Calculated properties

[r²SCAN+SOC] Ca2LaIn9 (I4/mmm), I4/mmm order with 67% unlike pairs (remark: doubtful: it includes the strain energy of another functional's geometry): formation enthalpy = -0.46 eV per atom
[B3PW91] ZnV2O6 (Amm2): calculated band gap = 3.61 eV; vs observed: ZnV2O6 (C2/m): band gap = 2.09 eV (powder, diffuse reflectance)
[r²SCAN+rVV10] Co2PtAl4 (Imm2): average DOS within approximately ±0.2 eV of the Fermi level = 0.437 states/eV per atom
[r²SCAN] CuAu-ordered InGaP2 (P-4m2): crystallographic density D_x = 4.474 g/cm3, average nearest-neighbor distance = 2.425 angstrom, unit cell dimension a = 4.001 angstrom, c-axis length = 5.716 angstrom, mean distance between the gallium site and the 4 closest atoms = 2.390 angstrom